ordered Sn0.5Ge0.5O2 [No. 65], (001)-plane biaxial strain: +3%, cell clamped out of plane by GW (G₀W₀@HSE06) -> calculated direct band gap 2.939 eV
D019 Ti3Al by HSE06 hybrid DFT -> enthalpy of formation -0.3 eV/atom [experimental value: formation enthalpy -100.4 kJ/mol, or -0.2602 eV/atom (300 K)]
BeZnSi2Sb3P [P1] by r2SCAN meta-GGA -> a 5.747 Å, length of lattice vector b 5.775 Å, unit cell dimension c 6.976 Å, density 4.621 g/cm³, mean distance to the closest neighbouring atom 2.347 Å
ordered MgSb1.5As0.5 [No. 5] by optB86b-vdW -> average volume per atom 29 Å³ per atom
SrGaAlS4 [P4/nbm] by HSE06 hybrid DFT -> calculated direct band gap 4.082 eV
CaRuAs [P-6m2] by HSE06 hybrid DFT -> calculated E_g 0.0 eV
LaRuIrB2 [No. 119] by mBEEF -> D(E) averaged from about 0.2 eV below to about 0.2 eV above E_F 0.243 states/eV per atom
ordered In0.5Ga0.25Al0.25P [No. 160] by BLYP (remark: doubtful: it includes the strain energy of another functional's geometry) -> enthalpy of formation -0.4 eV/atom
alpha-quartz SiO2 [P3221], +6.75% shear strain between [1-100] and [0001] by HSE06+BSE -> binding energy of the first direct exciton 1.200 eV, n_BSE(589 nm) 1.600 [experimental value: unstrained SiO2 (quartz, P3121): refractive index 1.553 (at 589.3 nm, 293 K); unstrained SiO2 (α-quartz, P3121): exciton binding energy 0.6 eV (single crystal, approximate, absorption edge minus first exciton peak)]
KNa2Sb [No. 160] by PET-MAD-S 1.6 (machine-learned potential) -> average volume per atom 38 Å³ per atom
tetragonal SiS2 [I-42d], -1.6% biaxial strain in the (110) plane by DFT (PBEsol) (remark: without LO-TO splitting) -> highest optical phonon frequency at Γ 548 cm⁻¹ [experimental value: unstrained SiS2 (bulk chain structure of edge-sharing tetrahedra, Ibam): highest zone-centre phonon 630 cm⁻¹ (Raman)]
ordered ZnS0.25Se0.5Te0.25 [No. 121], -2% [001] uniaxial strain by r2SCAN meta-GGA -> elastic strain energy 1.436 meV atom⁻¹, stress along the uniaxial loading direction (positive for tension) -0.967 GPa
C2BiO3 [No. 12], biaxial ε_∥ = -2.4%, (100) plane by TPSSh -> calculated E_g 3.2 eV
YScCuNi [No. 216] by SevenNet-l3i5 (machine-learned potential) -> average volume per atom 18 Å³ per atom
W2Pt [No. 140] by MACE-MPA-0 (machine-learned potential) -> enthalpy of formation 0.2 eV/atom
Zr3TiC [No. 221] by DFT (PBEsol) -> D(E) averaged from about 0.2 eV below to about 0.2 eV above E_F 1.209 states/eV per atom, arithmetic mean of the Voigt and Reuss shear moduli 69.92 GPa, Young's modulus (Voigt–Reuss–Hill average) 179.6 GPa, C11 244.2 GPa, C12 85.89 GPa, C44 64.36 GPa
ordered Ga0.25Al0.75N [No. 166] by r2SCAN meta-GGA (remark: without LO-TO splitting) -> highest optical phonon frequency at Γ 838 cm⁻¹
CaSn2S3 [No. 139], +1.5% [100] uniaxial strain by PET-OMAD-S (machine-learned potential) -> average volume per atom 23 Å³ per atom
Cs2WO2S2 [No. 15] by r2SCAN meta-GGA -> maximum zone-centre vibrational frequency of the computational cell 902.8 cm⁻¹
Rb7LiO4 [P-43m] by MGGAC -> hole effective mass (harmonic mean over directions) 3.637 m0
Rb2ZrClI5 [No. 107] by mBEEF -> average volume per atom 44 Å³ per atom
Zn2AlBiO6 [No. 146] by DFT (PBEsol) -> C13 91.88 GPa, C33 218.1 GPa, C44 26.19 GPa, Poisson's ratio (Hill) 0.363, speed of sound (longitudinal, polycrystalline) 5.588 km/s, transverse sound velocity v_t of the polycrystalline aggregate 2.589 km/s
PtRh2Zn [No. 65] by HSE12 (remark: without LO-TO splitting) -> highest optical phonon frequency at Γ 236 cm⁻¹
ordered ZrCuGa0.5Al0.5 [No. 187] by DFT (PBEsol) -> average volume per atom 16 Å³ per atom